DFT results

Ba2 Mn1 N1 Pt1 (space group P4/mmm, no. 123), at 4 GPa by r2SCAN meta-GGA → cell volume per atom 23.0 Å^3/atom
scandium disilicide (ScSi<sub>2</sub>) (space group I4/mmm, no. 139) by r2SCAN meta-GGA → cell volume per atom 16.8 Å^3/atom [measured: ScSi2 (P6/mmm): volume 15.02 Å³/atom (diffraction)]
Mn1 Pt3 (space group P6<sub>3</sub>/mmc, no. 194) by OFR2 → cell volume per atom 14.8 Å^3/atom [measured: Mn1 Pt3 (Pm-3m): volume 14.80 Å³/atom (diffraction)]
C<sub>6</sub>H<sub>20</sub>Cl<sub>2</sub>N<sub>2</sub>O<sub>10</sub> (space group C2/c, no. 15) by PET-OMat-S+D3(BJ) (machine-learned potential) → cell volume per atom 8.5 Å^3/atom [measured: volume 8.63 Å³/atom (150 K, diffraction)]
Co3 Ni2 Pt1 W2 (space group Pmm2, no. 25), ε_[001] = -0.75%, uniaxial by PET-OMat-S (machine-learned potential) → cell volume per atom 12.4 Å^3/atom
ordered In<sub>0.4</sub>Al<sub>0.6</sub>P (space group R3m, no. 160), under biaxial strain of -1.5% in the (10-10) plane by SevenNet-l3i5+D3(BJ) (machine-learned potential) → cell volume per atom 21.7 Å^3/atom
CsScH2P2O8 (space group P21/c) by DFT (PBEsol) → cell volume per atom 12.8 Å^3/atom [measured: volume 12.88 Å³/atom (295 K, diffraction)]
C2 In1 Si1 Ti4 (space group P-6m2, no. 187) by HSE12s → cell volume per atom 13.7 Å^3/atom
Fe3 Pd5 Pt2 (space group P4/mmm, no. 123) by SevenNet-l3i5 (machine-learned potential) → cell volume per atom 14.7 Å^3/atom
Al4 Pd5 Y1 (space group P4/mmm, no. 123), ε_[100] = +0.75%, uniaxial by r2SCAN meta-GGA → cell volume per atom 15.5 Å^3/atom
Ta2MoGe2Si4 (space group C2), at 9 GPa by PET-OMat-S (machine-learned potential) → cell volume per atom 14.2 Å^3/atom
MgZrF6 (space group P4/mmm), +1.6% biaxial strain in the (001) plane by r2SCAN meta-GGA → cell volume per atom 17.2 Å^3/atom
strontium hafnate (SrHfO<sub>3</sub>) (space group Cmcm, no. 63) by DFT (PBEsol) → cell volume per atom 13.4 Å^3/atom
Al3 Ga1 In6 P10 (space group Pm, no. 6) by MACE-MPA-0 (machine-learned potential) → cell volume per atom 24.2 Å^3/atom
S5 Se1 Ti1 Zr2 (space group Cm, no. 8), under biaxial strain of -0.75% in the (001) plane by r²SCAN+D3(BJ) → cell volume per atom 21.8 Å^3/atom
Ag4 Sn1 Sr1 (space group F-43m, no. 216) by r2SCAN meta-GGA → cell volume per atom 21.5 Å^3/atom
HfCrRuAl (space group F-43m), spins parallel by DFT-LDA → cell volume per atom 14.7 Å^3/atom
Ga1 In3 P1 Sb3 (space group Pm, no. 6) by DFT (PBEsol) → cell volume per atom 30.5 Å^3/atom
Cl6 Tl1 W1 (space group F-43m, no. 216) by PET-MAD-S 1.6 (machine-learned potential) → cell volume per atom 29.1 Å^3/atom
In6N5As (space group P31m), -2.4% uniaxial strain along [11-20] by PET-OMAD-S (machine-learned potential) → cell volume per atom 17.0 Å^3/atom
Al8 Eu2 Ge3 Rh2 Si1 (space group I4mm, no. 107), at 16 GPa by DFT (PBEsol) → cell volume per atom 15.9 Å^3/atom
Ge4 Ni1 Pd5 (space group Pm, no. 6), ε_[100] = -0.75%, uniaxial by MACE-MPA-0 (machine-learned potential) → cell volume per atom 15.9 Å^3/atom
chalcopyrite AgInSe2 (space group I-42d) by PET-OMAD-S (machine-learned potential) → cell volume per atom 27.3 Å^3/atom [measured: volume 27.00 Å³/atom (diffraction)]
MgPtPd2 (space group P4/mmm) by DFT (PBEsol) → cell volume per atom 14.9 Å^3/atom
Ba3SrNi2Sb2O12 (space group P-4m2) by DFT (PBEsol) → cell volume per atom 12.5 Å^3/atom
MnAl4 (space group I4/m) by HSE12s (remark: doubtful) → cell volume per atom 16.5 Å^3/atom
C2 I4 O2 Pt2 (space group C2/c, no. 15), under biaxial strain of +0.8% in the (010) plane by r²SCAN+D3(BJ) → cell volume per atom 29.1 Å^3/atom
Mg4 S1 Se2 Te1 (space group C222, no. 21) by DFT (PBEsol) → cell volume per atom 26.8 Å^3/atom
Ce2 Cl2 Ge1 (space group P-3m1, no. 164), at 6 GPa by rev-vdW-DF2 → cell volume per atom 24.2 Å^3/atom
Co2 Ge1 Re1 (space group Fm-3m, no. 225) by SevenNet-l3i5 (machine-learned potential) → cell volume per atom 12.6 Å^3/atom
Al4 Co1 Ir5 (space group P4/mmm, no. 123) by SOGGA11 → cell volume per atom 13.6 Å^3/atom
Bi1 Cu1 Sr1 (space group P4/nmm, no. 129) by DFT (PBEsol) → cell volume per atom 26.3 Å^3/atom